Simulation summary

BPO4 [No. 9] by HSE → calculated energy band gap 9.1 eV
Y2Al3Si2 [C2/m] by r²SCAN → net spin moment 0.0 μ_B/atom
infinite-layer LaNiO2 by r²SCAN+U → density 7.19 g/cm^3, energy relative to competing phases 230 meV per atom, total DOS at the Fermi energy 0.11 per eV per atom
intermetallic K2MgSn [No. 194] by r²SCAN+rVV10 → density 2.58 g/cm^3, energy relative to competing phases 6 meV per atom, atomisation energy per atom 2.02 eV atom⁻¹
lithium rhodium vanadium oxide (LiRhVO4) [No. 74] by r²SCAN → net spin moment 0.0 μ_B/atom
YRh2Ge2 [I4/mmm] by r²SCAN → average volume per atom 17 Å³ per atom [experiment: volume 17.18 Å³/atom (diffraction)]
thallium copper hafnium selenide (TlCuHfSe3) [No. 63] by GGA-PBE → net spin moment 0.0 μ_B/atom
cadmium iron fluoride (CdFeF4) [No. 15], start: HSE06 by G0W0 from HSE06 → G0W0 quasiparticle band gap with an HSE06 starting point 3.83 eV, G0W0/HSE06 lowest spin-allowed direct bandgap 4.14 eV, CBM spin splitting ΔE_CBM (G₀W₀/HSE06) 0.21 eV, splitting between majority- and minority-spin valence band edges in HSE06-based G0W0 2.26 eV